First-principles data

r2SCAN run on SnPtS4, sheet, +3% uniaxial strain along a shortest lattice vector finished: E_vac − E_CBM = 5.01 eV
PET-MAD-S 1.6 (machine-learned potential) run on Pb3S2Se (Immm), +0.75% uniaxial strain along [100] (remark: without LO-TO splitting) finished: maximum zone-center phonon frequency (no LO-TO splitting) = 199 cm-1
PET-OMat-S (machine-learned potential) run on Cd5S2Se2Te (No. 160) finished: frequency of the lowest Γ-point optical mode (negative values denote imaginary frequencies) = 23.34 cm-1
SCAN run on PbSiGe6 (Amm2), +1.6% uniaxial strain along [010] finished: computed electronic band gap = 0.00 eV
PBE+U run on VAlO3 (No. 161), collinear AFM, moments changing sign from one (0001) plane to the next finished: cell volume per atom = 9.7 Å³/atom
PBEsol run on NaCu3S2 (C2/m) finished: incompressibility = 52 GPa
HSE06 run on ScPb2TaO6 (No. 38) finished: computed minimum direct energy gap = 3.961 eV
PBE run on Ag2AuNbO4 (No. 187), in the Na2AuNbO4 lattice finished: mean NN distance = 2.111 Å, mean Ag-site bond distance (CN = 3) = 2.454 Å
r2SCAN run on NbP (No. 109) finished: formation enthalpy = -1.10 eV/atom
PBEsol run on MnFePd3Co3 (No. 38) finished: total magnetic moment per atom = 1.56 Bohr magnetons per atom
PBE run on GeBiInTe4 (No. 119), pressurized to 4 GPa finished: cell volume per atom = 30.2 Å³/atom
PET-OMat-S (machine-learned potential) run on InGa5N6 (No. 156), under biaxial strain of -1.5% in the (0001) plane finished: cell volume per atom = 12.2 Å³/atom
PBEsol+SOC run on rock-salt HfC (Fm-3m) finished: Fermi-level density of states = 0.139 states/eV per atom
LDA run on RePtSb (No. 216), in the MnPtSb lattice (remark: doubtful; without LO-TO splitting) finished: maximum zone-center phonon frequency (no LO-TO splitting) = 170 cm-1
PBE run on PtP2 (No. 15), in the NiP2 lattice finished: mean NN distance = 2.164 Å, mean Pt-site bond distance (CN = 4) = 2.240 Å
rigid-ion Morse (force field) run on Ba2ZrTiO6 (P4mm) (remark: doubtful) finished: cell volume per atom = 13.8 Å³/atom
optB88-vdW run on RePBr (No. 187) (remark: doubtful: it includes the strain energy of another functional's geometry) finished: formation enthalpy = 0.22 eV/atom
MACE-MPA-0+D3(BJ) (machine-learned potential) run on SnGeSi2O8 (No. 47), +0.8% axial strain in the [010] direction finished: cell volume per atom = 9.5 Å³/atom
BLYP run on Al3PAs2 (Imm2) finished: computed minimum direct energy gap = 1.899 eV
r2SCAN run on CuCl2, 2D sheet, +3% in-plane uniaxial strain perpendicular to the shortest lattice vector finished: largest local magnetic moment (spin contribution) = 0.543 Bohr magnetons
PBE run on TaNbC2 (No. 187) finished: density of states within about 0.2 eV of the Fermi energy = 0.217 states/eV per atom
PBE run on cubic BaZrO3 (Pm-3m) finished: computed electronic band gap = 3.17 eV [expt.: band gap 5.3 eV (cubic perovskite)]
PBEsol run on PbCuSe2 (No. 123) finished: density of states within about 0.2 eV of the Fermi energy = 0.556 states/eV per atom, mean magnitude of the group velocity on the Fermi surface = 5.472 10⁵ m/s
PET-OMat-S (machine-learned potential) run on PbFCl-type SrFCl finished: cell volume per atom = 20.4 Å³/atom [expt.: volume 19.74 Å³/atom (diffraction)]